Q: What does PET-OMAD-S (machine-learned potential) give for Ti2MoPt in Fm-3m?
A: The shear modulus (Hill average) is 84.41 GPa, the Young's modulus (Hill average) is 220.3 GPa, the elastic constant C11 is 318.6 GPa, the elastic constant C12 is 122.9 GPa, the elastic constant C44 is 76.48 GPa and the Poisson's ratio (Hill average) is 0.305.

Q: What does PET-OMAD-S+D3(BJ) (machine-learned potential) give for HgZn3STe3 in R3m?
A: The shear modulus (Hill average) is 19.41 GPa, the Young's modulus (Hill average) is 52.09 GPa, the elastic constant C11 is 80.96 GPa, the elastic constant C12 is 38.02 GPa, the elastic constant C13 is 37.94 GPa and the elastic constant C33 is 108.5 GPa.

Q: What does DFT (r2SCAN) give for CaO2 in #15?
A: The shear modulus (Hill average) is 47.46 GPa, the Young's modulus (Hill average) is 122.9 GPa, the highest zone-centre vibration of the computed cell is 893.7 cm⁻¹, the Poisson's ratio (Hill average) is 0.295, the longitudinal speed of sound in a polycrystal is 7.227 km/s and the transverse speed of sound in a polycrystal is 3.897 km/s.

Q: What does GFN1-xTB (tight binding) give for W2TiS5Te in #8?
A: The shear modulus (Hill average) is 44.02 GPa, the Young's modulus (Hill average) is 109.3 GPa and the Poisson's ratio (Hill average) is 0.242.

Task: estimate the DFT-PBEsol result for AgHg2TlSe2S2 in #8.
Answer: shear modulus (Hill average) 13.21 GPa, Young's modulus (Hill average) 36.26 GPa, Poisson's ratio (Hill average) 0.372, longitudinal speed of sound in a polycrystal 2.992 km/s, transverse speed of sound in a polycrystal 1.351 km/s and elastic Debye temperature 151.5 K

Task: estimate the SOGGA result for In2GaAsPSb in #8.
Answer: shear modulus (Hill average) 29.25 GPa, Young's modulus (Hill average) 75.34 GPa, Poisson's ratio (Hill average) 0.288, Vickers hardness (empirical estimate) 4.417 GPa, longitudinal speed of sound in a polycrystal 4.253 km/s and transverse speed of sound in a polycrystal 2.322 km/s

Task: estimate the PET-OMat-S (machine-learned potential) result for Ni8Sn in #139.
Answer: shear modulus (Hill average) 68.65 GPa, Young's modulus (Hill average) 182.9 GPa, elastic constant C11 298.5 GPa, elastic constant C12 96.75 GPa, elastic constant C13 151.2 GPa and elastic constant C33 242.2 GPa

Task: estimate the PET-OMat-S (machine-learned potential) result for TaMoSiC3 in #156.
Answer: shear modulus (Hill average) 61.12 GPa, Young's modulus (Hill average) 166.3 GPa, elastic constant C11 294.1 GPa, elastic constant C12 127.3 GPa, elastic constant C13 144.3 GPa and elastic constant C33 386.9 GPa

Task: estimate the PET-MAD-S 1.6 (machine-learned potential) result for W2VSi2C5 in #156.
Answer: shear modulus (Hill average) 92.63 GPa, Young's modulus (Hill average) 245.0 GPa, elastic constant C11 356.8 GPa, elastic constant C12 140.4 GPa, elastic constant C13 156.0 GPa and elastic constant C33 475.7 GPa

Q: What does DFT-PBEsol give for CuAu-type CuInSe2?
A: The shear modulus (Hill average) is 22.35 GPa, the Young's modulus (Hill average) is 60.00 GPa, the energy relative to the I-42d structure is 2.53 meV/atom, the Poisson's ratio (Hill average) is 0.343, the longitudinal speed of sound in a polycrystal is 4.017 km/s and the transverse speed of sound in a polycrystal is 1.966 km/s.
In experiments on CuInSe2 (I-42d), the shear modulus is 21.81 GPa (polycrystal, 295 K, from pulse-echo speeds of sound), the Poisson's ratio is 0.35 (polycrystal, 295 K, from pulse-echo speeds of sound) and the longitudinal speed of sound is 4.143 km/s (polycrystal, 295 K, ultrasonic pulse-echo). In experiments on CuInSe2 (chalcopyrite, I-42d), the Young's modulus is 68.8 GPa (ultrasound). In experiments on CuInSe2 (diamond-like, I-42d), the transverse speed of sound is 2.1 km/s (literature experiment).

Q: What does PET-OMAD-S (machine-learned potential) give for B3P2N in #156?
A: The shear modulus (Hill average) is 130.3 GPa, the Young's modulus (Hill average) is 320.8 GPa, the elastic constant C11 is 341.6 GPa, the elastic constant C12 is 145.6 GPa, the elastic constant C13 is 78.12 GPa and the elastic constant C33 is 508.0 GPa.

Task: estimate the PET-MAD-S 1.6 (machine-learned potential) result for Sn4SSe2Te in #160.
Answer: shear modulus (Hill average) 15.64 GPa, Young's modulus (Hill average) 39.70 GPa, elastic constant C11 69.92 GPa, elastic constant C12 22.45 GPa, elastic constant C13 23.13 GPa and elastic constant C33 23.98 GPa

Task: estimate the PET-OMat-S (machine-learned potential) result for Ti2MoCu in #225.
Answer: shear modulus (Hill average) 54.62 GPa, Young's modulus (Hill average) 145.5 GPa, elastic constant C11 209.9 GPa, elastic constant C12 111.7 GPa, elastic constant C44 58.66 GPa and Poisson's ratio (Hill average) 0.332

Task: estimate the DFT-PBEsol result for RbKTe5 in #8.
Answer: shear modulus (Hill average) 8.70 GPa, Young's modulus (Hill average) 22.73 GPa, Poisson's ratio (Hill average) 0.306, longitudinal speed of sound in a polycrystal 2.520 km/s, transverse speed of sound in a polycrystal 1.332 km/s and elastic Debye temperature 133.2 K

Task: estimate the MACE-MPA-0 (machine-learned potential) result for Ti4RhAg in P4/mmm.
Answer: shear modulus (Hill average) 56.75 GPa, Young's modulus (Hill average) 150.2 GPa, elastic constant C11 230.5 GPa, elastic constant C12 95.18 GPa, elastic constant C13 120.2 GPa and elastic constant C33 156.3 GPa

Q: What does rVV10 give for Si3GeS4Se4 in #44?
A: The shear modulus (Hill average) is 9.18 GPa, the Young's modulus (Hill average) is 24.01 GPa, the highest zone-centre vibration of the computed cell is 550.7 cm⁻¹, the energy of mixing from SiSSe and GeSSe in the Cmmm structure is 2.100 meV/atom and the Poisson's ratio (Hill average) is 0.308.

Q: What does PET-OMat-S (machine-learned potential) give for CdZn2SeTeS in Cm?
A: The shear modulus (Hill average) is 21.10 GPa, the Young's modulus (Hill average) is 55.31 GPa, the Poisson's ratio (Hill average) is 0.310, the longitudinal speed of sound in a polycrystal is 3.893 km/s, the transverse speed of sound in a polycrystal is 2.041 km/s and the elastic Debye temperature is 228.5 K.

Q: What does DFT (LDA) give for In2GaAlP3Bi in #8?
A: The shear modulus (Hill average) is 33.54 GPa, the Young's modulus (Hill average) is 86.10 GPa, the Poisson's ratio (Hill average) is 0.283, the longitudinal speed of sound in a polycrystal is 4.586 km/s, the transverse speed of sound in a polycrystal is 2.521 km/s and the elastic Debye temperature is 287.2 K.

Q: What does MACE-MPA-0 (machine-learned potential) give for MoZr2TiN4 in #65?
A: The shear modulus (Hill average) is 114.8 GPa, the Young's modulus (Hill average) is 301.2 GPa, the Poisson's ratio (Hill average) is 0.312, the longitudinal speed of sound in a polycrystal is 7.707 km/s, the transverse speed of sound in a polycrystal is 4.031 km/s and the elastic Debye temperature is 599.5 K.

Q: What does PET-OMat-S (machine-learned potential) give for InGa5P4As2 in #1?
A: The shear modulus (Hill average) is 41.17 GPa, the Young's modulus (Hill average) is 102.2 GPa, the Poisson's ratio (Hill average) is 0.242, the Vickers hardness (empirical estimate) is 6.216 GPa, the longitudinal speed of sound in a polycrystal is 5.184 km/s and the transverse speed of sound in a polycrystal is 3.025 km/s.

Q: What does SevenNet-0+D3(BJ) (machine-learned potential) give for In2Ga2Se2STe in #8?
A: The shear modulus (Hill average) is 12.12 GPa, the Young's modulus (Hill average) is 31.73 GPa, the highest zone-centre vibration of the computed cell is 270.2 cm⁻¹, the energy of mixing from In2Ga2Se3Te and In2Ga2S3Te in the Cm structure is 9.350 meV/atom and the Poisson's ratio (Hill average) is 0.309.

Q: What does PET-OMAD-S (machine-learned potential) give for Ca2Rh2Zn in #71?
A: The shear modulus (Hill average) is 28.33 GPa, the Young's modulus (Hill average) is 76.18 GPa, the Poisson's ratio (Hill average) is 0.344, the longitudinal speed of sound in a polycrystal is 4.486 km/s, the transverse speed of sound in a polycrystal is 2.185 km/s and the elastic Debye temperature is 270.8 K.

Task: estimate the DFT-PBEsol result for Mg2SiSe4 in I-42m.
Answer: shear modulus (Hill average) 11.33 GPa, Young's modulus (Hill average) 30.09 GPa, elastic constant C11 46.49 GPa, elastic constant C12 18.30 GPa and elastic constant C13 25.84 GPa

Task: estimate the EAM (force field) result for Pd7Al in #225.
Answer: shear modulus (Hill average) 45.72 GPa, Young's modulus (Hill average) 126.0 GPa, elastic constant C11 209.0 GPa, elastic constant C12 154.4 GPa, elastic constant C44 64.61 GPa and Poisson's ratio (Hill average) 0.378